Simulation summary

* Ni$_{3}$Fe$_{3}$O$_{8}$ [#166], transition: Curie: r2SCAN linear response, Monte Carlo linear-response Curie temperature T$_{C}$ 798 K
* Fe3Rh [Pm-3m], transition: Curie: PBE linear response, Monte Carlo linear-response Curie temperature T$_{C}$ 904 K
* Th$_{2}$Co$_{9}$Ni$_{8}$ [#166], transition: Curie: r2SCAN linear response, Monte Carlo linear-response Curie temperature T$_{C}$ 1390 K
* MnCoSi [P-62m], transition: Curie: PBE linear response, Monte Carlo linear-response Curie temperature T$_{C}$ 676 K
* ScFe$_{2}$ [#227], transition: Curie: PBE linear response, Monte Carlo linear-response Curie temperature T$_{C}$ 686 K [observed: ScFe2 (P63/mmc): Curie temperature 545 K (by magnetometry)]
* CdFe$_{2}$Se$_{4}$ [#82], transition: Curie: r2SCAN linear response, Monte Carlo linear-response Curie temperature T$_{C}$ 844 K
* Fe3Ni4As4 [I-42m], transition: Curie: r2SCAN linear response, Monte Carlo linear-response Curie temperature T$_{C}$ 672 K
* MnFeGaO$_{4}$ [#74], transition: Curie: PBE+U linear response, Monte Carlo linear-response Curie temperature T$_{C}$ 519 K [observed: MnFeGaO4 (spinel, Fd-3m): Curie temperature 223 K]
* Ba$_{2}$CrOsO$_{6}$ [#225], transition: Curie: r2SCAN linear response, Monte Carlo linear-response Curie temperature T$_{C}$ 565 K
* LuFeCo [#74], transition: Curie: PBE linear response, Monte Carlo linear-response Curie temperature T$_{C}$ 880 K
* NiMn$_{2}$FeO$_{6}$ [#1], transition: Curie: r2SCAN linear response, Monte Carlo linear-response Curie temperature T$_{C}$ 587 K
* Fe2Ir2Al [I4/mmm], transition: Curie: PBE linear response, Monte Carlo linear-response Curie temperature T$_{C}$ 792 K
* Fe$_{7}$As [#229], transition: Curie: r2SCAN linear response, Monte Carlo linear-response Curie temperature T$_{C}$ 1819 K
* YFe$_{4}$Co$_{8}$ [#139], transition: Curie: LDA linear response, Monte Carlo linear-response Curie temperature T$_{C}$ 1222 K
* YFe3Co2 [Cmmm], transition: Curie: r2SCAN linear response, Monte Carlo linear-response Curie temperature T$_{C}$ 1774 K
* Ac2CoCrO6 [R-3], transition: Curie: r2SCAN linear response, Monte Carlo linear-response Curie temperature T$_{C}$ 147 K
* LiCoPdF$_{6}$ [#146], transition: Curie: r2SCAN linear response, Monte Carlo linear-response Curie temperature T$_{C}$ 435 K
* orthorhombic Cr1 O6 Ru1 Sr2 [Cmc2₁], transition: Curie: r2SCAN linear response, Monte Carlo linear-response Curie temperature T$_{C}$ 640 K
* Fe$_{7}$Sn [#229], transition: Curie: PBE linear response, Monte Carlo linear-response Curie temperature T$_{C}$ 1106 K
* MnFeCo2 [Fm-3m], transition: Curie: r2SCAN linear response, Monte Carlo linear-response Curie temperature T$_{C}$ 1711 K
* Cs$_{2}$CoPdF$_{6}$ [#225], transition: Curie: r2SCAN linear response, Monte Carlo linear-response Curie temperature T$_{C}$ 392 K
* MnCo$_{3}$C [#221], transition: Curie: r2SCAN linear response, Monte Carlo linear-response Curie temperature T$_{C}$ 891 K
* Fe$_{4}$Co$_{3}$Ni [#166], transition: Curie: PBE linear response, Monte Carlo linear-response Curie temperature T$_{C}$ 1639 K
* HgFe$_{2}$Se$_{4}$ [#82], transition: Curie: r2SCAN linear response, Monte Carlo linear-response Curie temperature T$_{C}$ 828 K
* K$_{2}$CoI$_{2}$Br$_{2}$ [#81], transition: Curie: r2SCAN linear response, Monte Carlo linear-response Curie temperature T$_{C}$ 1.0 K